| crystal | symmetry | system | theory | cell volume per atom [Å³/atom] | experiment |
|---|---|---|---|---|---|
| tetragonal perovskite potassium niobate | - | [110] axis strained uniaxially by -1.5% | r²SCAN+D3(BJ)-ATM | 12.8 | unstrained KNbO3 (P4mm): volume 12.98 Å³/atom (diffraction) |
| GaN | P63/mmc | at 1.5 GPa | rev-vdW-DF2 | 14.9 | GaN (P63mc) at ambient pressure: volume 11.52 Å³/atom (diffraction) |
| orthorhombic ordered ZrSi0.5Ge0.5O4 | Imm2, #44 | - | DFT-r2SCAN | 10.7 | - |
| orthorhombic potassium metaantimonate (KSbO3) | Pnma, #62 | - | DFT-PBEsol | 12.5 | KSbO3 (R-3): volume 15.11 Å³/atom (diffraction) |
| LaYH6O6 | P-6 | -2.4% biaxial strain in the (0001) plane | DFT-PBEsol | 8.9 | - |
| tetragonal Zn6SnSe7 | I4/mmm, #139 | - | DFT-PBE | 20.6 | - |
| trigonal ordered Mg0.5Zn0.5O | P3m1, #156 | 33% unlike-species pairs, P3m1 ordering | MACE-MPA-0 (machine-learned potential) | 12.3 | - |
| orthorhombic VCr3B3C | Amm2, #38 | (001) biaxial strain, ε = -0.8% | DFT-PBEsol | 8.1 | - |